Q: What does PBE+D3(BJ) give for a (110) slab of SrAg2 (Imma, no. 74) (4.1 Å film)?
A: The density of states within about 0.2 eV of the Fermi level is 0.346 states/eV per atom.

Task: estimate the DFT (PBEsol) result for a scandium-for-tantalum substitution (ScTa) (site 2 of 2) in TaSi2C3 (P3m1, no. 156) (1 in 8).
Answer: density of states within about 0.4 eV of the Fermi level 0.176 states/eV per atom

Task: estimate the DFT (PBE) result for a (110) slab of beta-LiPb (Pm-3m, no. 221) (14.9 Å film) (remark: doubtful: it includes the strain energy of another functional's geometry).
Answer: surface energy 0.5 J/m2

Q: What does PBEsol+D3(BJ) give for the (0001) surface of beta-Si3N4 (P63/m) (5.8 Å film)?
A: The ionization potential is 6.2 eV.

Q: What does DFT (PBEsol) give for a (001) slab of stishovite (silicon dioxide) (P4_2/mnm, no. 136) (5.4 Å film)?
A: The mean distance to the nearest neighbour is 1.683 Å, the distance between the film's outermost nuclei is 6.074 Å and the shortest distance between two atoms is 1.683 Å.

Task: estimate the PET-MAD-S 1.6 (machine-learned potential) result for Cl substituting for S in NiSbS (P213) (1 in 8).
Answer: substitution energy 0.4 eV

Task: estimate the DFT (PBEsol) result for Lu2AlGaO6 (Cm, no. 8) (remark: doubtful).
Answer: hole mass (harmonic mean over directions) 1.335 m_e

Task: estimate the DFT (PBE) result for ScGaAlInO6 (R3, no. 146).
Answer: computed widest gap near the Fermi level 3.259 eV and computed gap between filled and empty levels 3.259 eV

Q: What does PBE+D3(BJ) give for a 2D sheet of epsilon-indium monoselenide (1 layer)?
A: The computed band gap is 1.7 eV.
In experiments on InSe (P-6m2), the optical gap is 1.9 eV (film, 2 layers, 300 K, photoluminescence).

Task: estimate the r2SCAN+rVV10 result for a sheet of α-SnO (P4/nmm) (3 layers).
Answer: computed band gap 0.6 eV
Experimentally, SnO (P4/nmm) has an optical gap of 4.2 eV (nanostructure, 1 layer, electron energy-loss onset).

Q: What does WC give for a (110) slab of Fe2PtNi (Pmmm, no. 47) (4.3 Å film)?
A: The work function is 4.8 eV.

Q: What does WC give for InGaBi2 (P-4m2)?
A: The density of states within about 0.4 eV of the Fermi level is 0.345 states/eV per atom.

Q: What does PET-MAD-S 1.6 (machine-learned potential) give for GeTi2O6 (C2, no. 5)?
A: The volume is 17 Å³/atom.

Q: What does DFT (PBE) give for a 2D sheet of Ge2SSe (P2_1/m, no. 11) (1 layer)?
A: The ionization potential is 4.6 eV.
Experimentally, Ge2SSe (alloy, Pnma) has an ionisation energy of 5.6 eV (XPS).

Q: What does GFN1-xTB (tight binding) give for Al2PAs (Pmn2_1, no. 31)?
A: The volume is 21 Å³/atom.

Task: estimate the DFT-LDA result for a (11-20) slab of beta-molybdenum disilicide (P6_222, no. 180) (6.1 Å film) (remark: doubtful: it includes the strain energy of another functional's geometry).
Answer: surface energy 2.5 J/m2

Q: What does B3LYP+D4 give for a neutral Ga-on-In antisite (site 1 of 2) in InGaAl2N4 (Cm) (32-atom cell)?
A: The computed widest gap near the Fermi level is 3.613 eV and the computed gap between filled and empty levels is 3.613 eV.

Q: What does PET-OMAD-S (machine-learned potential) give for Sn substituting for Si (site 1 of 3) in Ge4Si3C (R3m) (1 in 12)?
A: The substitution energy is -0.8 eV.

Task: estimate the DFT (PBE) result for neutral antisite bismuth on the tin sublattice (BiSn) in a sheet of SnBiSbTe4 (28-atom cell, from the pure elements).
Answer: formation energy 0.7 eV

Task: estimate the DFT (PBE) result for a (11-20) slab of AuSbTe2 (R3m, no. 160) (6.2 Å film).
Answer: density of states within about 0.2 eV of the Fermi level 0.489 states/eV per atom

Task: estimate the DFT (PBE) result for a phosphorus-for-oxygen substitution (PO) (site 1 of 2) in SnSiO4 (C222_1, no. 20) (1 in 16).
Answer: net spin moment of the cell 1 μB and largest spin moment on one atom 0.371 μB

Q: What does DFT (PBEsol) give for Si substituting for Al in RuCuAl4 (I422) (1 in 16)?
A: The substitution energy is 0.1 eV.

Task: estimate the DFT (PBE) result for vacancy-ordered double perovskite Cs2SnCl6 (Fm-3m).
Answer: longitudinal speed of sound in a polycrystal 2.107 km/s, transverse speed of sound in a polycrystal 1.166 km/s and elastic Debye temperature 118.8 K

Task: estimate the HSE06@PBE result for the (010) surface of Ge2N2O (Cmc21) (11.7 Å film).
Answer: ionization potential 7.5 eV

Q: What does DFT (PBE) give for Bi substituting for Ge in Mg2GeSiO6 (R3) (1 in 4)?
A: The net spin moment of the cell is 1 μB and the largest spin moment on one atom is 0.173 μB.

Q: What does DFT (PBE) give for wurtzite aluminum nitride (P6_3mc, no. 186) (remark: doubtful: it includes the strain energy of another functional's geometry)?
A: The formation energy is -1.3 eV/atom.
When it is measured, the formation enthalpy is -75.6 kcal/mol (single crystal, 298.15 K, oxygen combustion calorimetry).

Q: What does r2SCAN meta-GGA give for a (110) slab of chalcopyrite copper indium diselenide (4.1 Å film)?
A: The electron affinity is 3.9 eV.
Experiment gives CuInSe2 (I-42d) an electron affinity of 4.58 eV.

Task: estimate the EAM (force field) result for Fe3CoNi4 (Pm, no. 6).
Answer: shear modulus (Hill average) 52.86 GPa, Young's modulus (Hill average) 141.3 GPa, highest zone-centre vibration of the computed cell 296.6 cm⁻¹ and energy of mixing from Fe3Co5 and Fe3Ni5 in the Amm2 structure 0.787 meV/atom

Task: estimate the DFT-LDA result for a (010) slab of In2Ga2AlAs5 (Cm, no. 8) (6.1 Å film).
Answer: electron affinity 5.0 eV

Q: What does TPSS give for a slab cut parallel to the (11-20) plane of Ga2AlP2Sb (about 8 Å thick (on the ordered crystal's own axes), with Bi for the outermost Sb)?
A: The computed smallest direct gap is 1.254 eV.

Task: estimate the DFT (PBE) result for Ge3Si (R-3m, no. 166).
Answer: lattice constant a 4.024 Å and lattice constant c 39.32 Å

Q: What does GFN1-xTB (tight binding) give for hexagonal-diamond germanium (P6_3/mmc, no. 194)?
A: The volume is 24 Å³/atom.
Experimentally, Ge (Fd-3m) has a volume of 22.64 Å³/atom (298 K, diffraction).